Lu4FeZn3 (P4/mmm, #123) | PET-OMat-S (machine-learned potential) | volume: 20.3 Å³ per atom
Ba2PbTiO6 (Fm-3m), +2% biaxial strain in the (001) plane | vdW-DF-C09 | volume: 14.6 Å³ per atom
ZrTeSe (P1, #1) | PBEsol | volume: 23.3 Å³ per atom
Fe3Ge (Pm-3n) | mBEEF | volume: 12.1 Å³ per atom [measured: Fe3Ge (P63/mmc): volume 12.21 Å³/atom (diffraction)]
HfTi2Zn2Al2 (C2/m, #12), biaxial ε∥ = +0.75%, (001) plane | PBEsol | volume: 16.1 Å³ per atom
36H-silicon carbide, uniaxially strained by +1.5% along [0001] | EDIP (force field) | volume: 10.5 Å³ per atom [measured: unstrained SiC (P3m1): volume 10.33 Å³/atom (diffraction)]
methylammonium hexafluorosilicate (C2/c, #15), 3 GPa | r²SCAN+D3(BJ) | volume: 7.5 Å³ per atom
MnAu8Cu2 (C2/m, #12), biaxial ε∥ = -1.5%, (100) plane | PET-OMat-S (machine-learned potential) | volume: 16.5 Å³ per atom
ZrNi2Si3 (I4/mmm, #139) | PBEsol | volume: 13.8 Å³ per atom
L10 NiPt (P4/mmm, #123), biaxial ε∥ = +2.4%, (100) plane | EAM (force field) | volume: 12.9 Å³ per atom
Sc6RuSe2 (P-62m, #189) | MACE-MPA-0 (machine-learned potential) | volume: 20.1 Å³ per atom
CsRbIn2Br4 (C2, #5), C2 configuration, 67% heteroatomic pairs | PET-MAD-S 1.6 (machine-learned potential) | volume: 40.2 Å³ per atom